DFT results

r²SCAN+rVV10 run on Bi₂B₆O₉S₃ [P1̄, No. 2] finished: volume = 13.9 Å³/atom
r²SCAN+rVV10 run on Ti₃Fe₂BeGe₃ [Pmmn, No. 59] finished: volume = 13.9 Å³/atom
r²SCAN+U run on MgNiF₄ [Cmmm, No. 65] finished: volume = 11.0 Å³/atom
DFT (PBE) run on Li₂Sr₂Te₃ [R3̄m, No. 166] finished: volume = 31.6 Å³/atom
r2SCAN meta-GGA run on LuMg₂In [P4/mmm, No. 123], non-spin-polarized finished: volume = 23.2 Å³/atom
DFT (PBE) run on BaPt4B4 [I4/m] finished: volume = 14.4 Å³/atom
r²SCAN+rVV10 run on Rb2Ag2SnSe4 [Ibam] finished: volume = 28.8 Å³/atom
r2SCAN meta-GGA run on tetragonal GeP [I4mm] finished: volume = 17.9 Å³/atom; vs expt.: GeP (C2/m): volume = 20.75 Å³/atom (90 K, diffraction)
r2SCAN meta-GGA run on MgSnN2 [Pmc21] finished: volume = 13.9 Å³/atom
r²SCAN+U run on Li₂FeF₅ [C2/c, No. 15] finished: volume = 10.4 Å³/atom
r²SCAN0 run on NaBeCl₃ [C2/m, No. 12] finished: volume = 22.2 Å³/atom
DFT (PBE) run on CrPdAs [P4/nmm, No. 129] finished: volume = 15.8 Å³/atom
r2SCAN meta-GGA run on Tl₂HgGeTe₄ [I4̄2m, No. 121] finished: volume = 32.9 Å³/atom; vs expt.: volume = 30.85 Å³/atom (175 K, diffraction)
r2SCAN meta-GGA run on RaWO₄ [I4₁/a, No. 88] finished: volume = 18.0 Å³/atom
r2SCAN meta-GGA run on KPt4As2 [Amm2] finished: volume = 22.4 Å³/atom
DFT (PBE) run on PbGeTeS [Pc] finished: volume = 28.1 Å³/atom
DFT (PBE) run on CsAlSnSe3 [Cmc21] finished: volume = 33.4 Å³/atom
r2SCAN meta-GGA run on Hf₅AlSn₂ [I4/mcm, No. 140] finished: volume = 21.0 Å³/atom
HSE06 hybrid DFT run on SrSm₂BeO₅ [Pmc2₁, No. 26] finished: volume = 12.3 Å³/atom
r2SCAN meta-GGA run on Cs₄KAuSn₄ [I4̄, No. 82] finished: volume = 63.5 Å³/atom
r²SCAN+rVV10 run on Rb₂CuCoBr₆ [I4/mmm, No. 139] finished: volume = 27.7 Å³/atom
r2SCAN meta-GGA run on hexagonal Pm₂O₃ finished: volume = 15.0 Å³/atom
r2SCAN meta-GGA run on EuSO4 [I41/a] finished: volume = 12.7 Å³/atom
r2SCAN meta-GGA run on CaMgRhH₅ [P4₂mc, No. 105] finished: volume = 10.5 Å³/atom